trigonal SrCa<sub>2</sub>As<sub>2</sub> [No. 164] by DFT (r2SCAN) -> formation energy -1.40 eV atom⁻¹
MgZnO2 [Cmmm], -0.5% biaxial strain in the (001) plane by DFT (PBEsol) -> theoretical band gap E<sub>g</sub> 1.96 eV; vs experiment: Mg0.5Zn0.5O (alloy): band gap 4.5 eV (film, metastable solid solution)
cubic LiZrIrGe [No. 216] by hybrid DFT (HSE06) -> theoretical smallest direct gap 2.757 eV, directionally averaged hole effective mass (harmonic mean) 0.589 m_e
monoclinic Sn<sub>2</sub>TiS<sub>6</sub> [No. 12] by vdW-DF2 -> formation energy -0.72 eV atom⁻¹
monoclinic Ca<sub>3</sub>MgPBiI<sub>2</sub> [No. 6] by DFT (r2SCAN) (remark: without LO-TO splitting) -> highest phonon wavenumber at q = 0 (without LO–TO splitting) 283 cm⁻¹
PbSiS₄ [I4̄, tetragonal] by DFT (PBEsol) -> bulk elastic modulus 16 GPa
monoclinic ordered CaZn<sub>0.5</sub>Cd<sub>0.5</sub>Si [No. 12] by PET-MAD-S 1.6 (machine-learned potential) -> G<sub>H</sub> 39.53 GPa, Hill-averaged Young's modulus 95.42 GPa, highest phonon frequency at q = 0 for the cell used in the calculation 315.6 cm⁻¹, ν<sub>H</sub> 0.207, longitudinal wave velocity of the polycrystalline aggregate 5.254 km/s, v<sub>t</sub> (polycrystal) 3.194 km/s
cubic Ba<sub>3</sub>GeO<sub>5</sub> [No. 215] by DFT (PBEsol) -> G<sub>H</sub> 24.69 GPa, Hill-averaged Young's modulus 67.04 GPa, C<sub>11</sub> 102.0 GPa, C<sub>12</sub> 66.61 GPa, C<sub>44</sub> 30.86 GPa
tetragonal LaCoAl<sub>5</sub> [No. 123], P = 1.5 GPa by AM05 -> volume per atom 17.8 A^3/atom
orthorhombic Hg<sub>3</sub>PbS<sub>3</sub>Te [No. 31] by r2SCAN+SOC -> formation energy -0.27 eV atom⁻¹
rhombohedral ScCa<sub>2</sub>BiO<sub>6</sub> [No. 146], +3.38% shear deformation between [0001] and [11-20] by GW (G0W0 from HSE06) -> theoretical band gap E<sub>g</sub> 4.65 eV
trigonal RbHgBiBr<sub>6</sub> [No. 149] by PBEsol+D3(BJ) -> electron band mass 0.77 m_e
trigonal LaMnSbO<sub>6</sub> [No. 149], under biaxial strain of -1% in the (10-10) plane by mBJ -> net magnetic moment μ 0.33 Bohr magnetons per atom
monoclinic Ba<sub>4</sub>ZnCuO<sub>6</sub> [No. 12] by SevenNet-l3i5 (machine-learned potential) (remark: without LO-TO splitting) -> highest phonon wavenumber at q = 0 (without LO–TO splitting) 492 cm⁻¹
triclinic RbCdYBrCl<sub>5</sub> [No. 1] by hybrid DFT (HSE06) -> average distance d<sub>avg</sub> from Cl to the 2 nearest atoms 2.652 angstrom
hexagonal ZrTaSi [No. 189], lattice parameters set to ZrMoSi values by r2SCAN+D3(BJ)-ATM+SOC -> average DOS within approximately ±0.2 eV of the Fermi level 0.784 states/eV per atom
monoclinic Ba<sub>6</sub>Se<sub>3</sub>Te<sub>2</sub>S [No. 12] by AM05 (remark: doubtful: it includes the strain energy of another functional's geometry) -> E<sub>mix</sub> (ref. Ba<sub>2</sub>SeTe and Ba<sub>2</sub>SeS, both P4/mmm) 0.820 meV/atom
tetragonal Li<sub>2</sub>YGaTe<sub>4</sub> [No. 82] by DFT (PBEsol) -> C<sub>33</sub> 35.32 GPa, C<sub>44</sub> 6.35 GPa, ν<sub>H</sub> 0.397, longitudinal wave velocity of the polycrystalline aggregate 2.756 km/s, v<sub>t</sub> (polycrystal) 1.137 km/s, Θ<sub>D</sub> (elastic) 120.0 K
In3AlAs3Sb [Pmm2], at 1 GPa by DFT (r2SCAN) -> volume per atom 27.9 A^3/atom
InGa3P2As2 [Cm] by hybrid DFT (HSE06) -> volume per atom 22.9 A^3/atom
tetragonal YAgAu<sub>2</sub> [No. 139] by DFT (PBEsol) -> formation energy -0.60 eV atom⁻¹
cubic ordered ZnTe<sub>0.75</sub>Se<sub>0.25</sub> [No. 215] by DFT (PBEsol) -> formation energy -0.45 eV atom⁻¹
orthorhombic Ca<sub>2</sub>Co<sub>4</sub>B<sub>4</sub>ON [No. 65], +2.4% [100] uniaxial strain, lateral dimensions fixed by DFT (LDA) -> average DOS within approximately ±0.4 eV of the Fermi level 0.564 states/eV per atom
hexagonal Zr<sub>6</sub>Si<sub>2</sub>P [No. 189] by DFT (r2SCAN) -> average DOS within approximately ±0.2 eV of the Fermi level 0.294 states/eV per atom
trigonal CaAg<sub>2</sub>Se<sub>2</sub> [No. 164] by DFT (PBEsol) -> volume per atom 22.2 A^3/atom
B1 indium nitride, uniaxial strain ε = -3% along [110] by hybrid DFT (HSE06) -> volume per atom 12.3 A^3/atom; vs experiment: unstrained InN (P63mc): volume 15.39 Å³/atom (diffraction)
rhombohedral ordered Cd<sub>0.2</sub>Zn<sub>0.8</sub>Te [No. 160] by PET-OMAD-S (machine-learned potential) -> bulk elastic modulus 46 GPa
hexagonal ScInS<sub>2</sub> [No. 194], under biaxial strain of -1.5% in the (0001) plane by PBEsol+D3(BJ)-ATM -> minimum optical phonon frequency ω<sub>min</sub> at the Γ point (imaginary modes negative) 40.85 cm⁻¹
tetragonal SrAg<sub>2</sub>S<sub>2</sub> [No. 141], uniaxial strain ε = -1% along [110] by DFT (r2SCAN) -> total energy per atom referenced to zero strain 0.260 meV/atom, uniaxial stress (tension positive) -0.349 GPa
orthorhombic CsCuSe [No. 63] by r2SCAN+D4 -> electron band mass 0.37 m_e
Ba4ZrSnO8 [Cmmm] by rigid-ion Morse (force field) -> Θ<sub>D</sub> (elastic) 369.7 K
InAl3P2As2 [Amm2], +1.2% uniaxial strain along [100] by PBE0 -> theoretical smallest direct gap 2.745 eV